Simulation summary

LDA run on chromium monogermanide, thin (10-10)-oriented layer, approx. thickness 12 Å, Pb instead of the outermost Ge finished: total magnetic moment per atom = 0.00 μB/atom
HSE run on Sr4ZnIn [P4/mmm], (110) surface, 11.2 Å film finished: calculated electronic band gap = 0.00 eV
r²SCAN run on HfWTi2O8 [Cmmm], (100) surface, 9.9 Å film (remark: doubtful: the cells may differ in a second way, such as a distortion that only some of them made, so their differences needn't come from the stated change) finished: DOS within ~0.2 eV of EF = 0.373 states/eV per atom
r2SCAN+D3(BJ)-ATM run on YBr3 [R-3] finished: calculated smallest direct gap = 4.544 eV
GGA-PBEsol run on strontium scandate [Cmcm], lead dopant on a scandium site (Pb_Sc), 1 in every 12 substituted (remark: doubtful: the moment doesn't fit the electron count, so bands are partly filled on this k-mesh) finished: total spin moment ms of the cell = 0.782 μ_B, highest spin magnetic moment among all atomic sites = 0.133 μ_B
GGA-PBEsol run on Ba2NbO4 (barium niobium oxide) [I4/mmm], (001) face, d_slab = 19.8 Å finished: surface energy σ = 0.50 J/m2
GGA-PBEsol run on SnGe2Si3N8 [Pm], neutral Ge vacancy (site 2 of 2), 28-atom cell (remark: doubtful: the moment doesn't fit the electron count, so bands are partly filled on this k-mesh) finished: total spin moment ms of the cell = 3.502 μ_B, highest spin magnetic moment among all atomic sites = 0.719 μ_B
GGA-PBEsol run on PbVO3Cl [Pnma], (001) surface, 10.7 Å film finished: surface energy σ = 0.20 J/m2
PET-OMat-S (machine-learned potential) run on GeSi15 [Pmm2], neutral Si vacancy (site 8 of 11), 32-atom cell, Si-rich finished: formation enthalpy = 3.64 eV
HISS run on CdHgZnS3 (cadmium mercury zinc sulfide) [P21] finished: calculated smallest direct gap = 2.307 eV
BEEF-vdW run on Ta-Mn compound Ta3Mn [Pm-3n], niobium dopant on a tantalum site (Nb_Ta), 1 in every 24 substituted (remark: doubtful: it includes the strain energy of another functional's geometry) finished: energy of substitution = 0.01 eV
GGA-PBEsol run on Ni7Ge (nickel germanide) [P-6m2], cobalt dopant on a nickel site (Co_Ni) (site 1 of 3), dopant: Co, 7.14% finished: DOS within ~0.4 eV of EF = 1.294 states/eV per atom, spin polarization P close to the Fermi level = -40.91 %, total spin moment ms of the cell = 6.302 μ_B, highest spin magnetic moment among all atomic sites = 1.816 μ_B
GGA-PBEsol run on Ba6Ni2S7O [C2] finished: theoretical density = 4.680 g/cm3, ⟨dNN⟩ = 2.538 Å, a = 13.31 Å, b = 8.827 Å, c = 8.038 Å, angle β between the conventional lattice vectors a and c = 117.4 deg
PET-MAD-S 1.6 (machine-learned potential) run on Pb2CdS3 (lead cadmium sulfide) [Imm2] (remark: without LO-TO splitting) finished: maximum zone-center phonon frequency (no LO-TO splitting) = 274 cm⁻¹
HSE run on Cs2Pb2I3Br3 [Pmc21] finished: calculated electronic band gap = 3.42 eV; vs experimental value: Cs2Pb2I3Br3 (alloy, Pnma): band gap = 2.17 eV (film, 295 K, optical absorption)
GGA-PBEsol run on Y-Cu-In compound Y4CuIn [P21/m], (010) face, d_slab = 10.4 Å finished: DOS within ~0.2 eV of EF = 1.267 states/eV per atom
GGA-PBEsol run on Ir-Co-Al compound IrCo2Al [P4/mmm], (110) face, d_slab = 7.4 Å finished: surface energy σ = 2.72 J/m2
r2SCAN+SOC run on Pt5SnP (platinum tin phosphide) [P4/mmm], neutral platinum vacancy (V_Pt) (12-fold site), supercell of 28 atoms finished: DOS within ~0.4 eV of EF = 0.326 states/eV per atom
r2SCAN-L run on Ni5Si2 (nickel silicide) [Cccm], (110) face, d_slab = 10.0 Å finished: vacuum work function = 4.74 eV
SG4 run on Mg3HfZr12 [P4/mmm], Ca substituting for Mg (site 1 of 2), 1 in 6 (remark: doubtful: it includes the strain energy of another functional's geometry) finished: energy of substitution = 1.63 eV
MACE-MPA-0 (machine-learned potential) run on BaSr3Au2O [Immm] finished: maximum zone-centre vibrational frequency of the computational cell = 241.6 cm⁻¹
SCAN+rVV10 run on Hf5Ga [Cmmm], (010) surface, 13.1 Å film finished: DOS within ~0.2 eV of EF = 1.445 states/eV per atom
HSE12s run on sodium chromate(VI) [I-42m], (100) face, d_slab = 11.0 Å finished: conduction band minimum below the vacuum level = 3.40 eV
LDA run on Hg2Zn3S4Se [I-4m2] finished: reciprocal of the direction-averaged inverse hole effective mass = 0.181 m₀